Calculated properties

Task: estimate the r²SCAN result for ZnMnHfS4 (zinc manganese hafnium sulfide) [Imma, #74].
Answer: V/N 20.2 A^3/atom

Q: What does r²SCAN give for HfZr2Sn4Sb2 [C2]?
A: The V/N is 22.6 A^3/atom.

Q: What does r²SCAN give for Y3MgN (yttrium magnesium nitride) [Pmmm, #47]?
A: The V/N is 23.7 A^3/atom.

Task: estimate the r²SCAN+U+rVV10 result for NaTlMnCl5 [C2/c].
Answer: V/N 27.4 A^3/atom

Task: estimate the r²SCAN result for Na3Mn3USe8 [R-3m].
Answer: V/N 23.7 A^3/atom

Q: What does r²SCAN give for CsTlSnO3 [C2/c]?
A: The V/N is 22.1 A^3/atom.

In experiments on Sr2Cu3O4Cl2 (I4/mmm), the volume is 17.07 Å³/atom (diffraction).
Task: estimate the r²SCAN+U result for Sr2Cu3O4Cl2 [I4/mmm].
Answer: V/N 17.2 A^3/atom

Task: estimate the r²SCAN result for the Ca-Ga-Al compound CaGa2Al4 [Cmmm, #65].
Answer: V/N 18.8 A^3/atom

Task: estimate the r²SCAN result for Rb3Ba2CeO6 (rubidium barium cerium oxide) [C2/m, #12].
Answer: V/N 20.7 A^3/atom

As measured, Ca2P2O7 (P41) has a volume of 12.27 Å³/atom (diffraction).
Task: estimate the r²SCAN result for alpha-dicalcium pyrophosphate.
Answer: V/N 13.0 A^3/atom

Q: What does r²SCAN give for MgRhZn2 [P4/mmm]?
A: The V/N is 14.3 A^3/atom.

Task: estimate the r²SCAN result for La2Ir4AlSi3 [P-4m2].
Answer: V/N 17.8 A^3/atom

Q: What does r²SCAN give for K2Tl2PtO6 (potassium thallium platinum oxide) [C2/m, #12]?
A: The V/N is 16.1 A^3/atom.

Q: What does r²SCAN give for ScCu2Ga3 [Immm]?
A: The V/N is 15.6 A^3/atom.

Task: estimate the r²SCAN+rVV10 result for Sr2CuO2IBr [I4mm, #107].
Answer: V/N 21.2 A^3/atom

Q: What does r²SCAN+U give for InPuO4 (indium plutonium oxide) [Cmmm, #65]?
A: The V/N is 13.7 A^3/atom.